Cu8SF6 (R-3) by HSE06 -> calculated min. direct gap 1.350 eV
CrW₃O₁₂ (Cm, monoclinic), pressurized to 20 GPa by rSCAN -> calculated min. direct gap 1.383 eV
FeRuZrSi (F4̄3m, cubic) by HSE06 -> calculated min. direct gap 1.700 eV
silver orthothiophosphate (I4̄2m, tetragonal), (001) plane strained biaxially by -3%, remaining dimensions unchanged by GW (G0W0 from HSE06) -> calculated min. direct gap 2.828 eV [experiment: unstrained Ag3PS4 (Pmn21): band gap = 2.43 eV (powder, diffuse reflectance)]
BaSrCa2Bi2O (I4mm) by DSH -> calculated min. direct gap 1.167 eV
Mg3ZnS2Se2 (P3m1), on the lattice of Cd3ZnS2Se2 by LDA -> calculated min. direct gap 1.568 eV
Sc₂Pb₂O₅ (P4/mmm, tetragonal), at the lattice parameters of Ba₂Sc₂O₅ by r2SCAN+rVV10 -> calculated min. direct gap 1.152 eV
Sn₂H₂Cl₄ (P2₁/c, monoclinic), under biaxial strain of +2% in the (001) plane by r2SCAN+rVV10 -> calculated min. direct gap 3.671 eV
GaIn₅Cu₂P₄S₄ (I4̄2m, tetragonal) by HSE06 -> calculated min. direct gap 1.253 eV
antimony(III) sulfide, sheet, +1.6% uniaxial strain along the shortest lattice vector, other dimensions fixed by HSE06@PBE -> calculated min. direct gap 2.088 eV
Zr3TiO8 (I-42m), +1.6% biaxial strain in the (001) plane by GW (G0W0 from r2SCAN) -> calculated min. direct gap 5.225 eV
COTe (R3m, rhombohedral), pressurized to 0.5 GPa by optB88-vdW -> calculated min. direct gap 2.689 eV
WAlInO₆ (P3̄1c, trigonal), under biaxial strain of +2.4% in the (112̄0) plane by LAK -> calculated min. direct gap 3.375 eV
CH4N2Se (P21212) by DD-r2SCANH -> calculated min. direct gap 5.816 eV
Ga₂Se₂Te (I4₁md, tetragonal), (001) plane strained biaxially by +1.5%, remaining dimensions unchanged by r2SCAN+D3(BJ) -> calculated min. direct gap 2.155 eV
Ga₈Te₃Se₅ (P3m1, trigonal), (0001) plane strained biaxially by +4.5%, remaining dimensions unchanged by GLLB-SC -> calculated min. direct gap 0.332 eV